Calculated properties

Formula  Symmetry  System  Theory  Result  experimental value
BaSrI4  I41/amd  -  HSEsol  ΔE<sub>f</sub> -1.94 eV atom⁻¹  -
Pb2PdCl6  P-1  -  r2SCAN+rVV10  calculated energy gap 1.50 eV  -
Sr<sub>2</sub>Sb  P-62m, hexagonal  -  DFT (r2SCAN)  cell volume per atom 37.5 A^3/atom  Sr2Sb (I4/mmm): volume = 36.29 Å³/atom (diffraction)
Pb<sub>2</sub>Cl<sub>3</sub>F  Cmmm, orthorhombic  -  hybrid DFT (HSE06)  ΔE<sub>f</sub> -1.48 eV atom⁻¹  -
Cu<sub>3</sub>SbSe<sub>3</sub>  R-3, rhombohedral  -  DFT (r2SCAN)  ΔE<sub>f</sub> -0.14 eV atom⁻¹  Cu3SbSe3 (Pnma): formation enthalpy = -164 kJ/mol (at 298 K, by electromotive force measurements)
CuMnGa4S8  P1  -  DFT-PBEsol  volumetric mass density 3.89 g/cm³; Fermi-level density of states 0.28 per eV per atom  -
VPO<sub>4</sub>·H<sub>2</sub>O  C2/c, monoclinic  -  DFT (r2SCAN)  volumetric mass density 3.12 g/cm³; energy of cohesion 5.07 eV atom⁻¹  -
MnCoIrSi  I-4m2  -  DFT (r2SCAN)  ΔE<sub>f</sub> -0.33 eV atom⁻¹  -
Li<sub>2</sub>SnF<sub>6</sub>  P-31m, trigonal  -  DFT-PBE  cell volume per atom 11.3 A^3/atom  -
RuReO<sub>4</sub>  Pc, monoclinic  -  DFT-PBEsol  ΔE<sub>f</sub> -1.35 eV atom⁻¹  -
Sr2NiRuO6  I4/m, tetragonal  -  DFT (r2SCAN)  volumetric mass density 6.05 g/cm³; energy of cohesion 5.17 eV atom⁻¹; Fermi-level density of states 0.561 per eV per atom  -
BaSmPt  P4/nmm  -  DFT (r2SCAN)  ΔE<sub>f</sub> -0.83 eV atom⁻¹  -
CrBO<sub>3</sub>  R-3c, rhombohedral  -  PBEsol+U+V  d-orbital contribution to the valence band maximum from PBEsol+U+V 12 %; mean linear-response U 6.57 eV; metal–ligand Hubbard ⟨V⟩ (LR) 1.02 eV  -
FeAsO<sub>4</sub>  P-42<sub>1</sub>m, tetragonal  -  r2SCAN+U  net magnetization 0.00 μB/atom  -
BaPtTe  P6<sub>3</sub>mc, hexagonal  -  DFT-PBE  net magnetization 0.00 μB/atom  -
CoNiAl2  P4/mmm  no spin  DFT (r2SCAN)  volumetric mass density 6.19 g/cm³; energy of cohesion 4.73 eV atom⁻¹; Fermi-level density of states 0.49 per eV per atom  -
SrRh<sub>3</sub>Pb<sub>2</sub>  P6mm, hexagonal  -  DFT (r2SCAN)  cell volume per atom 21.7 A^3/atom  -
Na<sub>3</sub>OsO<sub>5</sub>  P3<sub>1</sub>21, trigonal  -  DFT (r2SCAN)  ΔE<sub>f</sub> -1.55 eV atom⁻¹  -
HfZrO4  R-3m  -  DFT (r2SCAN)  volumetric mass density 8.48 g/cm³; energy of cohesion 7.61 eV atom⁻¹  -
Cs<sub>2</sub>LiAsO<sub>4</sub>  Cmc2<sub>1</sub>, orthorhombic  -  DFT-PBE  volumetric mass density 4.32 g/cm³; E<sub>hull</sub> (compound itself excluded from the hull) -7 meV/atom; energy of cohesion 4.08 eV atom⁻¹  -
Ba<sub>2</sub>ReO<sub>4</sub>  I4/mmm, tetragonal  -  hybrid DFT (HSE06)  max. atomic moment 1.33 μB; J<sub>s</sub> 0.00 T  -
NaLiCu2Te2  P4/nmm  -  hybrid DFT (HSE06)  cell volume per atom 21.1 A^3/atom  -
Li<sub>2</sub>HfVO<sub>4</sub>  P-1, triclinic  -  DFT (r2SCAN)  max. atomic moment 2.00 μB; J<sub>s</sub> 0.00 T; lowest energy among non-FM spin configurations, referenced to FM -212 meV per magnetic atom  -
CuNi(OH)<sub>6</sub>  P1, triclinic  -  r2SCAN+U+rVV10  net magnetization 0.00 μB/atom  -
WSi<sub>2</sub>N<sub>4</sub>  P6<sub>3</sub>/mmc, hexagonal  -  DFT (r2SCAN)  ΔE<sub>f</sub> -1.11 eV atom⁻¹  -
UOs3B2  P6/mmm  -  DFT-PBE  ΔE<sub>f</sub> -0.33 eV atom⁻¹  -
BaFe<sub>2</sub>O<sub>4</sub>  Ama2, orthorhombic  -  PBE+U  ΔE<sub>f</sub> -2.15 eV atom⁻¹  -
BiGaTeO6  P312  -  hybrid DFT (HSE06)  ΔE<sub>f</sub> -1.34 eV atom⁻¹  -
NaMgP  P6<sub>3</sub>/mmc, hexagonal  -  hybrid DFT (HSE06)  calculated minimum direct band gap 1.95 eV; volumetric mass density 2.05 g/cm³; E<sub>hull</sub> (compound itself excluded from the hull) 134 meV/atom  -
LiCl·6H2O  C2  -  r2SCAN+D3  ΔE<sub>f</sub> -1.15 eV atom⁻¹  -
OsRhBeSi  I4/mmm, tetragonal  -  DFT (r2SCAN)  cell volume per atom 11.7 A^3/atom  -
KNbWO6  P3  -  DFT (r2SCAN)  net magnetization 0.00 μB/atom  -